crystal  symmetry  case  experiment  functional  result
Hf4CN3  Pmmm, #47  -  -  HISS  theoretical band gap 0.00 eV
BaYBS4  C2/m, #12  -  -  r²SCAN  average distance from the Y site to its 3 nearest neighbors 2.768 Å
Al2Zr2Zn  I4/mmm, #139  -  -  GGA-PBEsol  DOS near E_F (about ±0.2 eV) 0.806 states/eV per atom; Drude ħω_p (rms average over x, y and z) 4.534 eV; ħω_p,ab 4.866 eV; free-carrier plasma energy in the c direction 3.785 eV; direction-averaged ρλ 11.50 10⁻¹⁶ Ω m²; ρ_0λ within the basal plane 9.635 10⁻¹⁶ Ω m²
Sc3AlN4  Cmmm  -  -  r²SCAN  a-axis length 6.216 Å; unit-cell parameter b 8.851 Å; unit-cell parameter c 3.117 Å; theoretical density 4.220 g/cm³; average nearest-neighbor distance 2.178 Å; smallest first-neighbour distance of scandium 2.201 Å
Ti2AlRh  P4/mmm, #123  -  -  N12  theoretical band gap 0.00 eV
BeZn3S4  P-43m  -  -  PET-OMat-S+D3(BJ) (machine-learned potential)  formation energy per atom -0.93 eV/atom
RbCsAg3AuP2  Cm  -  -  GGA-PBEsol  bulk modulus K 33 GPa
GaGeP  P3m1  -  -  r2SCAN+D3(BJ)  cell volume per atom 20.9 Å3/atom
YSc2InN  P4/mmm, #123  ε_[110] = -0.75%, uniaxial  -  GGA-PBEsol  lowest ω_opt(Γ) (< 0 if imaginary) 113.3 cm^-1
Ba2LaNbO6  R-3, #148  biaxially strained by +1.6% in the (0001) plane, cell otherwise fixed  unstrained Ba2LaNbO6 (C2/m): static permittivity 45 (Hakki-Coleman resonator)  r²SCAN  ε(0) 72.5
InGa4AlNP5  Cm, #8  -  -  PET-MAD-S 1.6 (machine-learned potential)  bulk modulus K 85 GPa
AcLaTl2SeS3  Pm  -  -  HSE  formation energy per atom -1.66 eV/atom